| Crystal | Symmetry | Case | Theory | Result | lab value |
|---|---|---|---|---|---|
| GeSi₉ | Cm | Ga substituting for Si (site 1 of 5), 1 in 27 | GFN1-xTB (tight binding) | calculated widest gap near the Fermi level 0.348 eV; calculated gap between filled and empty levels 0.000 eV | - |
| ScGa₂AlO₆ | R3 | - | r2SCAN meta-GGA | calculated widest gap near the Fermi level 4.883 eV; calculated gap between filled and empty levels 4.883 eV | - |
| Ta₃SbO₁₀ | Pm | neutral O self-interstitial, 28-atom cell | HSE06 hybrid DFT | calculated widest gap near the Fermi level 3.540 eV; calculated gap between filled and empty levels 3.540 eV | - |
| diamond cubic Si | Fd-3m | Al substituting for Si, 6.25% Al | PBE+D2 | calculated widest gap near the Fermi level 0.309 eV; calculated gap between filled and empty levels 0.000 eV | undoped Si (Fd-3m): band gap 1.1 eV (bulk) |
| In₅GaSe₅S | P3m1 | neutral Se self-interstitial, 36-atom cell | HSE06@PBE | calculated widest gap near the Fermi level 0.948 eV; calculated gap between filled and empty levels 0.948 eV | - |
| cubic spinel Ge₃N₄ | - | - | PBE0@PBE | calculated widest gap near the Fermi level 4.052 eV; calculated gap between filled and empty levels 4.052 eV | - |
| HfTiO₄ | P2₁/m | neutral Hf-site vacancy, 24-atom cell | HSE06 hybrid DFT | calculated widest gap near the Fermi level 3.945 eV; calculated gap between filled and empty levels 3.945 eV | HfTiO4 (orthorhombic, Pbcn): optical gap 3.42 eV (film, as deposited, indirect allowed transition, XPS Hf:Ti 0.48:0.52, optical absorption) |
| monoclinic NaOH | P21/m | neutral H interstitial, 24-atom cell | GGA-PBEsol | calculated widest gap near the Fermi level 2.345 eV; calculated gap between filled and empty levels 0.000 eV | - |
| Cu2InAlO4 | C2/m | neutral H interstitial, under -0.5% of biaxial strain in the (001) plane (on the ordered crystal's own axes), 32-atom cell | r2SCAN meta-GGA | calculated widest gap near the Fermi level 0.373 eV; calculated gap between filled and empty levels 0.362 eV | - |
| WMoS₄ | P3̄m1 | - | PBE+D3(BJ) | calculated widest gap near the Fermi level 0.783 eV; calculated gap between filled and empty levels 0.783 eV | WMoS4 (alloy, P63/mmc): band gap 1.4 eV (photoluminescence at ambient conditions) |
| ZnI₂ | - | Se substituting for I in a sheet, 1 in 24 | GGA-PBEsol | calculated widest gap near the Fermi level 2.036 eV; calculated gap between filled and empty levels 0.571 eV | - |
| TiVO3 | R3c | - | GGA-PBE | calculated widest gap near the Fermi level 0.295 eV; calculated gap between filled and empty levels 0.295 eV | - |
| cubic BaSnO3 | Pm-3m | neutral Ba vacancy, 40-atom cell | rSCAN | calculated widest gap near the Fermi level 1.558 eV; calculated gap between filled and empty levels 0.000 eV | undoped BaSnO3 (Pm-3m): band gap 3.0 eV |
| Ge7Si3 | R3m | - | DFT-LDA | calculated widest gap near the Fermi level 0.509 eV; calculated gap between filled and empty levels 0.509 eV | - |
| Mo₂SSe₂Te | P3m1 | - | r2SCANh | calculated widest gap near the Fermi level 1.001 eV; calculated gap between filled and empty levels 1.001 eV | - |
| 8H-ZnS | P63mc | - | revPBE | calculated widest gap near the Fermi level 2.151 eV; calculated gap between filled and empty levels 2.151 eV | band gap 3.83 eV (8H) |
| TiSi₂O₆ | C222 | - | GGA-PBEsol | calculated widest gap near the Fermi level 4.248 eV; calculated gap between filled and empty levels 4.248 eV | - |
| SnGeO₄ | Cmmm | neutral Ge antisite on the Sn site, 24-atom cell | PBE+D3(BJ) | calculated widest gap near the Fermi level 0.752 eV; calculated gap between filled and empty levels 0.752 eV | - |
| half-Heusler ZrCoSb | - | - | GGA-PBE | calculated widest gap near the Fermi level 1.056 eV; calculated gap between filled and empty levels 1.056 eV | - |
| BaTiO₃ | C222₁ | - | GGA-PBE | calculated widest gap near the Fermi level 2.165 eV; calculated gap between filled and empty levels 2.165 eV | BaTiO3 (P4mm): band gap 3.2 eV (undoped) |
| In3GaSe2S2 | Pm | Ge substituting for Ga, 1 in 4 | HSE06@PBE | calculated widest gap near the Fermi level 1.065 eV; calculated gap between filled and empty levels 0.454 eV; net spin moment of the cell 0.997 μB; largest spin moment on one atom 0.128 μB | - |
| BiSb₃Se₆ | - | neutral Bi antisite on the Sb site (site 1 of 3) in a sheet, 20-atom cell | GGA-PBEsol | calculated widest gap near the Fermi level 0.573 eV; calculated gap between filled and empty levels 0.573 eV | - |
| Mg₄Zn₃O₇ | C2/m | N substituting for O (site 4 of 4), 1 in 21 | HSE03 | calculated widest gap near the Fermi level 2.383 eV; calculated gap between filled and empty levels 1.090 eV; net spin moment of the cell 1 μB; largest spin moment on one atom 0.461 μB | - |
| alpha-CsCl | - | - | HSE06@PBE | calculated widest gap near the Fermi level 6.643 eV; calculated gap between filled and empty levels 6.643 eV | band gap 8.3 eV |